{"compound": "Hf2NbC3", "space_group": "P-3m1", "system": "+0.8% uniaxial strain along [0001]", "method": "r²SCAN", "frequency of the lowest Γ-point optical mode (negative values denote imaginary frequencies) [cm^-1]": 114.5}
{"compound": "Pb₂Cd₂SSe₃", "space_group": "R3m, no. 160", "system": "at the lattice parameters of Sn₂Cd₂SSe₃", "method": "r²SCAN", "average distance from each atom to its closest neighbor [angstrom]": 2.868, "⟨d⟩ from the Pb site to its 6 NNs [angstrom]": 2.991}
{"compound": "Ag₂In₂Zr₂Te₅Se", "space_group": "Pm, no. 6", "method": "PET-MAD-S 1.6 (machine-learned potential)", "formation energy [eV/atom]": -0.68}
{"compound": "Mg₃Ca", "space_group": "Fm-3m, no. 225", "system": "at the lattice parameters of Mg₃La", "method": "vdW-DF-cx", "remark": "doubtful: the k-mesh, or the interpolation on it, may be too coarse", "density of states within about 0.2 eV of the Fermi energy [states/eV per atom]": 0.589, "avg. Fermi velocity v_F [10⁵ m/s]": 6.423}
{"compound": "HfSi", "space_group": "Fm-3m, no. 225", "method": "vdW-DF3-opt2", "density of states within about 0.2 eV of the Fermi energy [states/eV per atom]": 0.278, "avg. Fermi velocity v_F [10⁵ m/s]": 4.404}
{"compound": "LaS₂", "space_group": "Pma2, no. 28", "method": "MACE-MPA-0 (machine-learned potential)", "V/N [Å³/atom]": 23.0, "experiment": "LaS2 (Pnma): volume = 22.93 Å³/atom (diffraction)"}
{"compound": "Fe₂Pd₃Zn", "space_group": "P4/mmm, no. 123", "method": "WC", "density of states within about 0.2 eV of the Fermi energy [states/eV per atom]": 0.569, "spin polarization near E_F [%]": -52.62, "maximum spin magnetic moment on a single atom [μ_B]": 3.029}
{"compound": "IrRuSi₂", "space_group": "Pmn2₁, no. 31", "method": "r²SCAN", "density of states within about 0.2 eV of the Fermi energy [states/eV per atom]": 0.260}